Computed values

HfNiSi2 [No. 25]
functional: PBEsol
cell volume per atom: 14.5 Å^3/atom

Na2ScBiSb [No. 129], under 1.5 GPa pressure
functional: PBEsol
length of lattice vector a: 4.182 Å
lattice constant c: 16.32 Å
ρ: 4.907 g/cc
mean distance to the closest neighbouring atom: 2.994 Å
smallest first-neighbour distance of bismuth: 2.978 Å
maximum distance from Bi to its first-shell neighbors: 3.371 Å

Ga4PAs3 [Amm2], +2.4% uniaxial strain along [100]
functional: PBE
E_strain: 4.210 meV atom⁻¹
tension-positive uniaxial stress: 2.480 GPa

WSSe, 2D form, uniaxial ε = +1.5% along the shortest lattice translation
functional: PBEsol
mean distance to the closest neighbouring atom: 2.439 Å
z_max − z_min of the atomic positions: 3.228 Å
smallest first-neighbour distance of tungsten: 2.401 Å
maximum distance from W to its first-shell neighbors: 2.526 Å
in-plane transverse strain: -0.292 %

Mg2CdPAs [No. 156], under biaxial strain of +2.4% in the (0001) plane, other dimensions fixed
functional: PBE0@PBE
calculated direct band gap: 1.391 eV

M'-yttrium tantalate, (010) in-plane biaxial strain of +1%
functional: HSE06@PBE
calculated direct band gap: 6.296 eV
expt.: unstrained YTaO4 (C2/c): optical gap 5.0 eV (single crystal, absorption edge from Tauc plots of polarized transmittance)

Sc2Ge2Te5 [No. 164]
functional: HSE06
calculated band gap Eg: 1.02 eV

W3MoSe3Te5 [No. 6], uniaxially strained by +0.8% along [010]
functional: r2SCAN+D3(BJ)
mean density of states in a window of roughly ±0.4 eV centred on EF: 0.221 states/eV per atom

trigonal tellurium [No. 154]
functional: PBE+D3(BJ)
length of lattice vector a: 4.314 Å
lattice constant c: 5.968 Å
ρ: 6.610 g/cc
mean distance to the closest neighbouring atom: 2.917 Å
smallest first-neighbour distance of tellurium: 2.917 Å
maximum distance from Te to its first-shell neighbors: 2.917 Å
expt.: a = 4.45, c = 5.93 Å (298 K), density 6.24 g/cm³ (hexagonal (trigonal symmetry), 298 K)

stannic oxide [No. 137]
functional: PET-OMAD-S (machine-learned potential)
cell volume per atom: 11.4 Å^3/atom
expt.: SnO2 (P42/mnm): volume 11.91 Å³/atom (diffraction)

MnSnTa2O8 [No. 12], ferromagnetic (001) planes stacked antiferromagnetically
functional: vdW-DF-cx
highest spin moment of any atom: 4.494 μ_B
energy relative to the FM-initialized state: -2.09 meV per Mn atom

Eu2Pd7P4 [No. 31]
functional: PBE+U
length of lattice vector a: 4.062 Å
lattice constant b: 9.930 Å
lattice constant c: 11.20 Å